* filled skutterudite CeOs4P12: r²SCAN0 lattice parameter a 8.042 Å [lab value: a = 8.063 Å (filled skutterudite, LaFe4P12 type)]
* Li2ZrF6 (No. 162): RPBE (remark: without LO-TO splitting) ω_max(Γ) 538 cm-1
* austenitic Ni2MnGa: BEEF-vdW spin moment at the Ni site 0.40 μB, spin moment at the Mn site 3.47 μB [lab value: ordered moment 0.24 μB (L2_1, for Ni, extrapolated to 0 K by fit, polarised neutron scattering), ordered moment 2.74 μB (L2_1, for Mn, extrapolated to 0 K, polarised neutron scattering)]
* rhodochrosite (MnCO3) (No. 167): BEEF-vdW formation enthalpy -1.5 eV per atom [lab value: formation enthalpy -894.1 kJ/mol (298 K)]
* rocksalt MnO (No. 225): r²SCAN0 (remark: without LO-TO splitting) ω_max(Γ) 274 cm-1 [lab value: highest zone-centre phonon 293.6 cm⁻¹ (rhombohedrally distorted rock salt, type-II antiferromagnetic, single crystal, 4.3 K, inelastic neutron scattering)]
* rock-salt BaS (Fm-3m): HSEsol (remark: of the electrons alone, at long wavelengths) optical refractive index 2.10, double refraction 0.000 [lab value: refractive index 2.155 (at 589 nm, 298 K)]
* CaMgSi (Pnma): HSE06+D3 TD 541 K
* GaV4S8 (No. 216): PBE spin moment at the V site 1.06 μB [lab value: GaV4S8 (R3m): ordered moment 0.3 μB (for V, the larger of two sites' moments, at 1.5 K, by neutron diffraction, on a powder)]
* Sc5Pb3 (P63/mcm): r²SCAN+D4 lattice parameter a 8.485 Å, c 6.162 Å [lab value: a = 8.467, c = 6.158 Å (diffraction)]
* Nd3Ga3Ge2O10S3 (No. 190): HSEsol lattice parameter a 9.966 Å, c 7.299 Å [lab value: a = 10.016, c = 7.337 Å (hexagonal, single crystal)]
* CuNb3O8 (No. 14): PBE0 lattice parameter a 7.573 Å, b 5.041 Å, c 15.449 Å, lattice parameter β 107.00 ° [lab value: a = 7.536 Å (powder X-ray diffraction, on the paper's own axes)]
* bunsenite (NiO): B3LYP lattice parameter a 4.220 Å [lab value: a = 4.168 Å (NaCl type, defective or distorted structure)]
* Fe2Ge3 (No. 116): revPBE spin moment at the Fe site 0.70 μB
* TlBiS2 (R-3m): MS2 formation enthalpy -0.4 eV per atom
* HgSO4 (No. 31): r²SCAN0 formation enthalpy -1.2 eV per atom [lab value: formation enthalpy -704 kJ/mol (orthorhombic)]
* monazite LaPO4: BLYP (remark: of the electrons alone, at long wavelengths) optical refractive index 1.86, double refraction 0.0712 [lab value: refractive index 1.84 (monazite, at 589 nm, greatest principal value)]